Q: What does HSE06 give for a neutral Gd vacancy (site 3 of 4) in Ba3Gd4O9 in R3 (32-atom cell)?
A: The calculated widest gap near the Fermi level is 3.561 eV, the net spin moment of the cell is 46 μB and the largest spin moment on one atom is 6.858 μB.

Q: What does r2SCAN give for a neutral selenium monovacancy (V_Se) (site 7 of 8) in PtS2Se8Sn4 in P3m1, No. 156 (45-atom supercell)?
A: The calculated widest gap near the Fermi level is 0.289 eV and the calculated gap between filled and empty levels is 0.289 eV.

Q: What does HSE06 give for wolframite-type MgMoO4 in P2/c, No. 13?
A: The calculated widest gap near the Fermi level is 3.924 eV and the calculated gap between filled and empty levels is 3.924 eV.
As measured, MgMoO4 (C2/m) has an optical gap of 4.97 eV (the energy at which the edge's Urbach tails converge, from 100 to 500 K, by optical absorption, on a single crystal).

Task: estimate the PBEsol+U result for Cu substituting for Ni in NiF2 in Cmmm (1 in 8) (remark: doubtful).
Answer: calculated widest gap near the Fermi level 2.126 eV
As measured, undoped NiF2 (P42/mnm) has a band gap of 9.0 eV.

Task: estimate the HSE06 result for a neutral cadmium monovacancy (V_Cd) (site 3 of 3) in ordered Cd0.375Zn0.625Se in Pmm2, No. 25 (32-atom supercell).
Answer: calculated widest gap near the Fermi level 1.817 eV and calculated gap between filled and empty levels 0.000 eV

Q: What does PBEsol give for neutral antisite lithium on the copper sublattice (Li_Cu) in Cl4Cu2KLi in I222, No. 23 (32-atom supercell)?
A: The calculated widest gap near the Fermi level is 2.268 eV and the calculated gap between filled and empty levels is 2.268 eV.

Q: What does HSE06 give for a cesium substitutional on barium (Cs_Ba) in BaCdO7P2 in P-1, No. 2 (1/4 substitution)?
A: The calculated widest gap near the Fermi level is 5.033 eV, the calculated gap between filled and empty levels is 0.107 eV, the net spin moment of the cell is 1 μB and the largest spin moment on one atom is 0.254 μB.

Task: estimate the LDA result for In5Ga3Se8 in P3m1.
Answer: calculated widest gap near the Fermi level 0.255 eV and calculated gap between filled and empty levels 0.255 eV

Q: What does optB88-vdW give for Pb6Se5Te in Pmmm, No. 47?
A: The calculated widest gap near the Fermi level is 0.269 eV and the calculated gap between filled and empty levels is 0.269 eV.

Q: What does HSE06 give for a chlorine substitutional on arsenic (Cl_As) in chalcopyrite As2MgSi (x_Cl = 3.12%) (remark: doubtful: the cell's symmetry or starting geometry may have kept it from a lower structure)?
A: The calculated widest gap near the Fermi level is 0.841 eV, the calculated gap between filled and empty levels is 0.841 eV, the net spin moment of the cell is 2 μB and the largest spin moment on one atom is 0.297 μB.
Experimentally, undoped As2MgSi (I-42d) has an optical gap of 1.83 eV (at an unstated temperature).

Task: estimate the HSE06 result for Ni3O6Pt in R3, No. 146.
Answer: calculated widest gap near the Fermi level 1.470 eV, calculated gap between filled and empty levels 1.470 eV and largest spin moment on one atom 1.721 μB

Task: estimate the HISS result for a neutral phosphorus monovacancy (V_P) in BrLi6O5P in F-43m, No. 216 (52-atom supercell).
Answer: calculated widest gap near the Fermi level 3.492 eV, calculated gap between filled and empty levels 0.000 eV, net spin moment of the cell 5 μB and largest spin moment on one atom 1.186 μB

Q: What does HSE06 give for a neutral phosphorus monovacancy (V_P) (site 2 of 3) in AsGa8P6Sb in Amm2, No. 38 (32-atom supercell)?
A: The calculated widest gap near the Fermi level is 0.502 eV and the calculated gap between filled and empty levels is 0.000 eV.

Task: estimate the DD-RSH-CAM result for a neutral O vacancy (3-fold site) in Hg2WO4 in C2/c (28-atom cell).
Answer: calculated widest gap near the Fermi level 2.739 eV and calculated gap between filled and empty levels 2.739 eV

Q: What does vdW-DF3-opt1 give for a cadmium substitutional on indium (Cd_In) in Al3As3InP in R3m, No. 160 (1/4 substitution)?
A: The calculated widest gap near the Fermi level is 1.209 eV and the calculated gap between filled and empty levels is 0.000 eV.

Task: estimate the TASK result for Al3GaPSb3 in Amm2, No. 38.
Answer: calculated widest gap near the Fermi level 1.266 eV and calculated gap between filled and empty levels 1.266 eV